Calculated properties

Crystal, Symmetry, System, Method, Remark, Result, lab value
tetragonal Hf2Au, I4/mmm, +3% biaxial strain in the (001) plane, DFT-PBE, -, softest optical mode frequency at q = 0 (negative if unstable) 71.52 1/cm, -
NbReS4, -, "sheet, +4.8% biaxial strain in its plane", DFT-PBEsol, -, softest optical mode frequency at q = 0 (negative if unstable) 131.6 1/cm, -
monoclinic Sn3Si5, C2/c, -, PET-OMat-S (machine-learned potential), -, volume 25.7 A^3/atom, -
rhombohedral Zn5S3Te2, R3m, -2% uniaxial strain along [11-20], DFT (LDA), -, volume 21.8 A^3/atom, -
tetragonal NaCuSe, P4/nmm, +2.4% uniaxial strain along [110], PBEsol+D3(BJ), -, volume 17.4 A^3/atom, unstrained NaCuSe (P4/nmm): volume 19.11 Å³/atom (diffraction)
monoclinic Sr2HfPbO6, C2/m, -, MS2, -, E_f -2.73 eV/atom, -
monoclinic Al4PAsSb2, Cm, -, HSE06@PBE, -, calculated electronic band gap 1.06 eV, -
tetragonal BaTiO3, P4mm, +0.8% uniaxial strain along [001], DFT (r2SCAN), doubtful, electron band mass 0.71 mₑ, BaTiO3 (P4mm): electron mass 6.5 m_e (n-type)
hexagonal iron palladium, P6_3/mmc, +3.6% shear strain between [1-100] and [0001], PET-OMat-S (machine-learned potential), -, strain energy per atom 3.695 meV/atom; shear stress 2.337 GPa, -
hexagonal CaCrAl9, P6_3/mmc, -, DFT-PBE, -, unit-cell parameter a 7.443 Å; c-axis length 8.414 Å, -
trigonal GaAl2B3N6, P3m1, +3% shear strain between [11-20] and [1-100], AM05, -, orientationally averaged effective hole mass (harmonic average) 0.722 mₑ, -
tetragonal MnCoNi6, P4/mmm, "+1.6% biaxial strain in the (001) plane, other dimensions held", DFT-PBEsol, -, electronic density of states at the Fermi level N(E_F) 1.098 states/eV per atom; spin polarization around the Fermi energy -67.03 %; largest local spin magnetic moment μ_spin 3.249 μB; strain energy per atom 6.836 meV/atom; average of the two in-plane principal stresses (tension taken as positive) 7.005 GPa, -
ZrTa2C3, P-3m1, +1.6% uniaxial strain along [0001], DFT-PBEsol, -, average DOS within approximately ±0.2 eV of the Fermi level 0.292 states/eV per atom; strain energy per atom 4.057 meV/atom; longitudinal stress in uniaxial tension (+) or compression (−) 7.109 GPa, -
monoclinic Cu2Cr3O7, P2_1/m, -, PBE+U, -, unit-cell parameter a 7.404 Å; lattice constant b 3.877 Å; c-axis length 9.299 Å; lattice parameter β (conventional cell) 97.60 deg, -
InAlN2, P-4m2, -, PW91, -, electron band mass 0.16 mₑ, -
Zn2SeTe, P3m1, -, DFT-PBEsol, -, unit-cell parameter a 4.127 Å; c-axis length 6.784 Å; density 5.599 g cm⁻³; average nearest-neighbor distance 2.487 Å; shortest bond length from Zn to its first coordination sphere 2.439 Å; longest Zn bond length in the first coordination shell 2.624 Å, -
rhombohedral FeCoNi2, R-3m, -, DFT-PBEsol, -, volume 10.6 A^3/atom, -
Heusler Rh2MnSn, Fm-3m, -, DFT-PBE, -, volume 15.5 A^3/atom, volume 15.27 Å³/atom (diffraction)
AgTlTeO3, Iba2, +2.25% shear strain between [100] and [010], rev-vdW-DF2, -, orientationally averaged effective hole mass (harmonic average) 4.507 mₑ; strain energy per atom 0.224 meV/atom; shear stress 0.174 GPa, -
monoclinic Mo4SSe7, Cm, -0.8% uniaxial strain along [010], PBE+D3(BJ), -, unit-cell parameter a 25.98 Å; lattice constant b 3.235 Å; c-axis length 5.656 Å; density 6.933 g cm⁻³; average nearest-neighbor distance 2.493 Å; shortest bond length from S to its first coordination sphere 2.404 Å, -
monoclinic HgMn2O4, C2/c, -, DFT-PBE, -, density 7.034 g cm⁻³; average nearest-neighbor distance 1.978 Å; unit-cell parameter a 8.391 Å; lattice constant b 8.252 Å; c-axis length 6.609 Å; lattice parameter β (conventional cell) 129.4 deg, -
La-123 (La-123), -, "+3% biaxial strain in the (001) plane, other dimensions held", DFT-PBE, -, strain energy per atom 20.89 meV/atom; average of the two in-plane principal stresses (tension taken as positive) 7.416 GPa, -
MnP-type chromium phosphide, Pnma, -1.5% biaxial strain in the (100) plane, RPBE, -, volume 12.2 A^3/atom, unstrained CrP (Pnma): volume 12.47 Å³/atom (diffraction)
MgZnO2, R-3m, +2% uniaxial strain along [0001], DFT (r2SCAN), -, volume 9.6 A^3/atom, -
TiPdZn2, Fm-3m, -, PET-MAD-S 1.6 (machine-learned potential), -, volume 14.3 A^3/atom, -
orthorhombic TiSnGe2O8, Cmmm, -, DFT-PBEsol, without LO-TO splitting, highest Γ-point phonon frequency 786 1/cm, -
trigonal InGaPAs, P3m1, "+2.4% biaxial strain in the (0001) plane, other dimensions held", hybrid DFT (HSE06), -, "calculated direct gap E_g,dir 0.471 eV", -
orthorhombic WMoO5, Amm2, +2.4% biaxial strain in the (001) plane, revTPSS, -, average DOS within approximately ±0.2 eV of the Fermi level 0.408 states/eV per atom, -
orthorhombic RbYOSe, Pmm2, -, DFT-PBEsol, -, electron band mass 0.38 mₑ, -
MnPtNi6, P4/mmm, at 10 GPa, DFT (LDA), -, average DOS within approximately ±0.2 eV of the Fermi level 1.624 states/eV per atom; spin polarization around the Fermi energy -28.13 %; largest local spin magnetic moment μ_spin 2.825 μB, -
cubic Ba3Ni4Ga4, I-43m, -, DFT-PBE, -, net magnetization 0.00 μB/atom, -
zircon gadolinium vanadate, -, +2% biaxial strain in the (001) plane, SevenNet-0 (machine-learned potential), -, strain energy per atom 6.519 meV/atom; average of the two in-plane principal stresses (tension taken as positive) 3.499 GPa, -